DFT results

At the TPSS level, ordered Ge0.125Si0.875C in Pm, #6 (remark: doubtful: it includes the strain energy of another functional's geometry) shows an energy of formation of -0.27 eV/atom. According to PET-OMat-S (machine-learned potential), Co2PtPd2Ni3 in Pmm2 has an energy of formation of 0.00 eV/atom. At the BLYP+U level, Ce2ZrO6 in P-3m1, #164 shows a volume of 13.4 Å³/atom. At the r²SCAN+rVV10 level, barium iron niobate (Ba2FeNbO6) in P4/mmm, #123 (at p = 7.5 GPa) shows a density of states within about 0.2 eV of the Fermi level of 0.134 states/eV per atom, a spin polarisation near the Fermi level of -46.38 % and a largest spin moment on one atom of 3.787 μB. At the PBE level, Sr2TiPbO6 in P4/mmm (remark: doubtful) shows a hole mass (harmonic mean over directions) of 0.548 m_e. At the PBEsol level, ordered BaZr0.5Ti0.5O3 in P4/mmm, #123 (uniaxially strained by -0.5% along [001]) (remark: doubtful) shows a mean electron mass of 0.66 m_e. At the LDA level, Sr2LaNbO6 in Amm2 (remark: doubtful) shows a hole mass (harmonic mean over directions) of 0.793 m_e. At the AM05 level, BaMgHfTiO6 in F-43m shows a volume of 12.9 Å³/atom. According to LDA, diamond cubic Si in Fd-3m has a Poisson's ratio (Hill average) of 0.231, a Vickers hardness (empirical estimate) of 9.545 GPa, a longitudinal speed of sound in a polycrystal of 8.739 km/s, a transverse speed of sound in a polycrystal of 5.168 km/s and an elastic Debye temperature of 631.0 K. When Si (Fd-3m) is measured, the Poisson's ratio is 0.223 (isotropic aggregate from single-crystal elastic data), the Vickers hardness is 12 GPa, the longitudinal speed of sound is 8430 m/s, or 8.43 km/s, the transverse speed of sound is 5.34 km/s and the Debye temperature is 625 K (diamond type). According to PBE+D3, LiC in Immm, #71 has a theoretical band gap of 3.24 eV. According to PBEsol, HfV5N6 in P-6m2 has a density of 8.105 g/cm³, a mean distance to the nearest neighbour of 2.057 Å, a lattice constant a of 2.811 Å, a lattice constant c of 15.48 Å and a mean distance from the V site to its 6 nearest neighbours of 2.052 Å. According to PBE, InBSeF4 in F-43m, #216 has a density of states within about 0.2 eV of the Fermi level of 0.106 states/eV per atom. At the CHGNet 0.3.0 (machine-learned potential) level, MgCo2O3 in P3m1, #156 (remark: not the ground state) shows a volume of 12.3 Å³/atom. According to PBE, TaReS2Se2 in P-6m2 has a density of states within about 0.2 eV of the Fermi level of 0.674 states/eV per atom, a spin polarisation near the Fermi level of 22.29 % and a largest spin moment on one atom of 0.348 μB. At the HSE06@PBE level, ordered Al0.25Ga0.75P in P-43m, #215 ((001) in-plane biaxial strain of +1.2%) shows a theoretical smallest direct gap of 2.139 eV. At the PBE level, Ta5NbN3 in Cm (-1% biaxial strain in the (001) plane) shows a theoretical band gap of 0.00 eV. According to PBE, GaAl2P2As in Imm2 (+3% shear strain between [001] and [100]) has a lowest optical phonon at the zone centre (negative if imaginary) of 100.7 cm⁻¹. According to MACE-MPA-0 (machine-learned potential), NbWFe2Ga4Ge4 in I-42m, #121 (remark: not the ground state) has a volume of 15.9 Å³/atom. According to PBEsol, AuAg9InBi in Pm, #6 has a volume of 18.0 Å³/atom. According to PBE, nordenskiöldine (CaB2SnO6) ((10-10) in-plane biaxial strain of -0.5%) has an energy relative to the unstrained cell of 0.492 meV/atom and a mean in-plane stress, positive in tension of -1.047 GPa. According to PBE, LuFe6Ga6 in Immm, #71 has an energy of formation of -0.31 eV/atom. According to PBE, HfNF in P-1, #2 ((001) in-plane biaxial strain of +2%) has an energy relative to the unstrained cell of 5.830 meV/atom and a mean in-plane stress, positive in tension of 3.538 GPa. According to PW91, Sc2GeSiO7 in Cm, #8 (remark: doubtful: it includes the strain energy of another functional's geometry) has an energy of formation of -2.85 eV/atom. According to r2SCAN, InScAl2N4 in P3m1 (at 6 GPa) has a static permittivity of 10.1.